Computed values

As measured, CsCdBr3 (P63/mmc) has a formation enthalpy of -743 kJ/mol (powder, 298.1 K, solution calorimetry).
Q: What does DFT (PBEsol) give for CsNiCl3-type CsCdBr3?
A: The formation energy is -1.40 eV atom⁻¹.

Q: What does PET-OMAD-S (machine-learned potential) give for ordered PdSe1.25S0.75 (space group R3)?
A: The formation energy is -0.29 eV atom⁻¹.

Q: What does r2SCAN meta-GGA give for NbSiC2 (space group P3m1) (remark: doubtful: it includes the strain energy of another functional's geometry)?
A: The formation energy is -0.08 eV atom⁻¹.

Q: What does DFT (PBE) give for TaMoS4 (space group Pm) (remark: doubtful: it includes the strain energy of another functional's geometry)?
A: The formation energy is -0.96 eV atom⁻¹.

Task: estimate the DFT-LDA result for BAs (space group P6_3/mmc).
Answer: formation energy 0.43 eV atom⁻¹

Task: estimate the DFT (PBE) result for MgCr2Se4 (space group Fd-3m).
Answer: formation energy -0.73 eV atom⁻¹

As measured, Sc2O3 (cubic, Ia-3) has a formation enthalpy of -1909 kJ/mol.
Task: estimate the DFT (PBE) result for Sc2O3 (space group R-3c).
Answer: formation energy -3.51 eV atom⁻¹

Q: What does PET-OMat-S (machine-learned potential) give for BAlAsSb (space group Cm)?
A: The formation energy is 0.18 eV atom⁻¹.

Task: estimate the BLYP result for monoclinic CoGe (remark: doubtful: it includes the strain energy of another functional's geometry).
Answer: formation energy 0.01 eV atom⁻¹

Q: What does DFT (PBE) give for MgCdS2 (space group R-3m)?
A: The formation energy is -0.95 eV atom⁻¹.

Task: estimate the DFT-LDA result for cubic Rb2SnI6.
Answer: formation energy -1.23 eV atom⁻¹

Q: What does DFT-LDA give for BiSbSeTe2 (space group R3m) (remark: doubtful: it includes the strain energy of another functional's geometry)?
A: The formation energy is -0.22 eV atom⁻¹.

Q: What does PW91 give for Pb5SSe2Te2 (space group R3m) (remark: doubtful: it includes the strain energy of another functional's geometry)?
A: The formation energy is -0.53 eV atom⁻¹.

Task: estimate the r2SCAN meta-GGA result for NbWMo2S8 (space group Pmm2) (remark: doubtful: it includes the strain energy of another functional's geometry).
Answer: formation energy -0.98 eV atom⁻¹

Task: estimate the PET-OMat-S+D3(BJ) (machine-learned potential) result for InGa2Al3Sb6 (space group C2).
Answer: formation energy -0.06 eV atom⁻¹

Q: What does PET-OMAD-S (machine-learned potential) give for Zn8SeS3Te4 (space group I-4m2)?
A: The formation energy is -0.55 eV atom⁻¹.

Q: What does PBE+D3(BJ) give for an atomically thin sheet of CdHgPCl (space group R3m) (1L)?
A: The formation energy is -0.19 eV atom⁻¹.

Task: estimate the DFT-LDA result for ordered W0.5Mo0.5O3 (space group Amm2) (remark: doubtful: it includes the strain energy of another functional's geometry).
Answer: formation energy -2.27 eV atom⁻¹

Q: What does vdW-DF-C09 give for Li4Sr3PbN4 (space group I-42m)?
A: The formation energy is -0.65 eV atom⁻¹.

Q: What does PBE+D3 give for MgCdZn6O8 (space group Cm) (remark: doubtful: it includes the strain energy of another functional's geometry)?
A: The formation energy is -1.55 eV atom⁻¹.

Q: What does PET-OMat-S (machine-learned potential) give for FeCu4Al5 (space group P4/mmm)?
A: The formation energy is -0.24 eV atom⁻¹.

Q: What does AM05 give for TiFeB2 (space group Pmn2_1) (remark: not the ground state; doubtful: it includes the strain energy of another functional's geometry)?
A: The formation energy is -0.72 eV atom⁻¹.

Task: estimate the PBE+D3(BJ) result for Bi3Sb3Se2STe6 (space group Cm).
Answer: formation energy -0.25 eV atom⁻¹

Task: estimate the MACE-MPA-0 (machine-learned potential) result for YNbO4 (space group P2_1/c).
Answer: formation energy -3.17 eV atom⁻¹